Experiment gives AlPt (P213) a formation enthalpy of -47.95 kcal/mol (298 K). PBEsol gives FeSi-type AlPt (remark: doubtful: it includes the strain energy of another functional's geometry) a formation energy from the elements of -1.0 eV/atom.
Measurements on Sn3N4 (Fd-3m) find an ionisation energy of 5.9 eV (film). PBE+D3(BJ) predicts that the (0001) surface of beta-Sn3N4 in P63/m (3.5 Å film) has a valence band maximum below the vacuum level of 5.9 eV.
WC predicts that cubic zinc nickel oxide ZnNi<sub>2</sub>O<sub>4</sub> in Fd-3m has a magnetization M of 0.3 μB per atom.
PBE predicts that a neutral Ga vacancy in GaAl3O6 in R3 (40-atom cell, from the pure elements) (remark: doubtful: it includes the strain energy of another functional's geometry) has a formation energy E<sub>f</sub> of 8.6 eV.
PBEsol predicts that hexagonal La-Pt-Zn compound LaPt<sub>2</sub>Zn in P6<sub>3</sub>/mmc has a N(E) within ~0.4 eV of E<sub>F</sub> of 0.457 states/eV per atom.
PBEsol gives hexagonal Ir-Cu compound IrCu in P-6m2 a N(E) within ~0.2 eV of E<sub>F</sub> of 1.190 states/eV per atom, an average electron speed at the Fermi level of 3.002 10⁵ m/s, a G<sub>H</sub> of 95.69 GPa, a Young's modulus (Voigt–Reuss–Hill average) of 256.4 GPa, a second-order elastic constant C<sub>11</sub> of 468.7 GPa and a second-order elastic constant C<sub>12</sub> of 227.4 GPa.
SevenNet-l3i5 (machine-learned potential) gives the tetragonal Ni<sub>6</sub>Se<sub>2</sub>Si (100) surface in I4mm (3.5 Å film) a γ<sub>surf</sub> of 1.1 J m⁻².
PBEsol gives γ-GeN<sub>4</sub>Si<sub>2</sub> a computed band gap E<sub>g</sub> of 3.1 eV.
r2SCAN predicts that a neutral carbon vacancy defect in orthorhombic CNNbW in Pmm2 (32-atom cell, from the pure elements) has a formation energy E<sub>f</sub> of 3.1 eV.
PBEsol gives Ga4AlP5 in I-4m2 a second-order elastic constant C<sub>13</sub> of 61.54 GPa, a second-order elastic constant C<sub>33</sub> of 133.7 GPa, a second-order elastic constant C<sub>44</sub> of 65.51 GPa, a Poisson's ratio (Hill) of 0.249, an empirically estimated Vickers hardness of 7.771 GPa and a longitudinal wave velocity of the polycrystalline aggregate of 6.371 km s⁻¹.
PBE gives the monoclinic palladium nickel silicide PdNiSi<sub>2</sub> (100) surface in P2<sub>1</sub> (4.5 Å film) an E<sub>vac</sub> − E<sub>F</sub> of 4.7 eV.
PBE gives rhombohedral rhenium silver chloride ReAg<sub>2</sub>Cl<sub>6</sub> in R-3 a maximum site-projected spin moment of 2.572 μ_B.
Measurements on bulk ClKO3 (P21/m) find a band gap of 8.0 eV (reflection and photoemission yield spectra). BLYP predicts that the monoclinic ClKO<sub>3</sub> (010) surface (11.2 Å film) has a computed direct gap E<sub>g</sub>,dir of 5.322 eV.
Experiment gives SeZn (F-43m) an electron affinity of 4.1 eV. PBEsol gives the wurtzite SeZn (10-10) surface in P6<sub>3</sub>mc (13.8 Å film) an E<sub>vac</sub> − E<sub>CBM</sub> of 4.0 eV.
PBE+D3(BJ) predicts that a neutral sulfur antisite on the selenium site in hexagonal HfReS<sub>2</sub>Se<sub>2</sub> in P-6m2 (24-atom cell) has a N(E) within ~0.4 eV of E<sub>F</sub> of 0.410 states/eV per atom.
PBE+D3 predicts that monoclinic calcium magnesium chloride CaMgCl<sub>4</sub> in C2/m (remark: doubtful: it includes the strain energy of another functional's geometry) has a mixing energy relative to MgCl<sub>2</sub> and CaCl<sub>2</sub> in the P-3m1 structure of 22.47 meV/atom.
r2SCAN predicts that the monoclinic ruthenium nickel silicide RuNiSi<sub>2</sub> (100) surface in P2<sub>1</sub> (4.6 Å film) has an E<sub>vac</sub> − E<sub>F</sub> of 4.5 eV.
Experiment gives InN (P63mc) an electron affinity of 5.7 eV. HSEsol predicts that the wurtzite InN (10-10) surface (12.3 Å film) has an E<sub>vac</sub> − E<sub>CBM</sub> of 4.9 eV.
LDA predicts that a neutral oxygen vacancy defect (site 1 of 6) in trigonal copper zinc oxide CuZnO<sub>2</sub> in P3m1 (48-atom cell, from the pure elements) (remark: doubtful: it includes the strain energy of another functional's geometry) has a formation energy E<sub>f</sub> of 2.0 eV.
When bulk ZnSe0.5Te0.5 (alloy, F-43m) is measured, the band gap is 2.3 eV. PBEsol gives the rhombohedral ordered ZnSe<sub>0.5</sub>Te<sub>0.5</sub> (11-20) surface in R3m (6.2 Å film) a computed band gap E<sub>g</sub> of 1.6 eV.
PBE+D3(BJ) gives monoclinic S<sub>2</sub>Se<sub>2</sub>TaW in Cm a V/N of 19 Å^3/atom.
AM05 predicts that a neutral silicon vacancy defect in fluorite-type CoSi<sub>2</sub> (24-atom cell) has a N(E) within ~0.4 eV of E<sub>F</sub> of 0.438 states/eV per atom.
PBEsol gives the rhombohedral niobium carbide Nb<sub>4</sub>C<sub>3</sub> (11-20) surface in R3m (6.2 Å film) an average nearest-neighbor distance ⟨d<sub>NN</sub>⟩ of 2.071 Å, a distance between the top and bottom atomic planes of the slab of 4.596 Å and a minimum nearest-neighbour distance of 1.996 Å.
r2SCAN gives orthorhombic indium gallium aluminum arsenide InGaAlAs<sub>3</sub> in Imm2 an average electron effective mass of 0.07 m₀.